DFT results

compound; space group; case; theory; remark; result; measured
Mg2ZnSe2Te; Immm; -; LDA; -; heat of formation -0.85 eV per atom; -
Ga2 Ge1 Te4; R-3m, rhombohedral; -; rVV10; -; atomic volume 28.6 A^3/atom; -
alpha-germanium monotelluride; -; -1.6% biaxial strain in the (0001) plane; LDA; -; atomic volume 25.6 A^3/atom; unstrained GeTe (Fm-3m): volume 26.81 Å³/atom (diffraction)
Mg2 Ni8 P1; P4/mmm, tetragonal; -; GGA-PBE; -; atomic volume 12.0 A^3/atom; -
Ga1 Sb1 Y4; R-3m, rhombohedral; -; LDA; -; density of states within about 0.2 eV of the Fermi energy 0.912 states/eV per atom; -
PdTe2 (palladium ditelluride); P-3m1, trigonal; +0.8% biaxial strain in the (0001) plane; GGA-PBEsol; -; atomic volume 24.0 A^3/atom; unstrained PdTe2 (P-3m1): volume 23.90 Å³/atom (113 K, diffraction)
Ge1 Pd1 Pt3 Si3; Pm, monoclinic; -; GGA-PBE; -; "lattice parameter a 5.689 angstrom; lattice parameter b 3.621 angstrom; length of lattice vector c 6.100 angstrom; D_calc 11.21 g/cm^3; average nearest-neighbor distance 2.461 angstrom; conventional-cell β 90.13 °"; -
C1 Ca1 Co1 O2; P4/mmm, tetragonal; -; GGA-PBE; -; theoretical band gap 0.00 eV; -
Hf1 N4 Nb2 Ta1; P3m1, trigonal; on the lattice of TiTaNb2N4; r²SCAN; -; "average nearest-neighbor distance 2.199 angstrom; Hf-site bond length averaged over the 6 nearest neighbours 2.240 angstrom"; -
K1 Li1 Te1; P4/nmm, tetragonal; -; r2SCAN+D3(BJ); doubtful; hole effective mass (harmonic mean over directions) 0.694 mₑ; -
Ge1 N2 O1 Si1; Cm, monoclinic; -1.5% biaxial strain in the (001) plane, other dimensions held; LDA; -; average electron effective mass 0.46 mₑ; -
GaTe (gallium(II) telluride); -; 2D slab; HSE06@PBE; -; theoretical band gap 2.02 eV; -
CaCN2 (calcium cyanamide); R-3m, rhombohedral; -1% biaxial strain in the (0001) plane; GGA-PBEsol; -; "frequency of the lowest Γ-point optical mode (negative values denote imaginary frequencies) 252.8 cm^-1; mean clamped-ion dielectric constant 3.483; long-wavelength index of refraction (isotropic average) 1.866"; -
MnFeGa4O8; F-43m; -2.4% uniaxial strain along [110]; PET-OMat-S (machine-learned potential); not the ground state; atomic volume 11.1 A^3/atom; -
ordered WS0.25Se1.75; P3m1, trigonal; -2% uniaxial strain along [11-20]; LDA; -; hole effective mass (harmonic mean over directions) 0.986 mₑ; -
ordered InGa0.5Al0.5O3; R3, rhombohedral; -; HSE03; -; theoretical minimum direct band gap 3.764 eV; -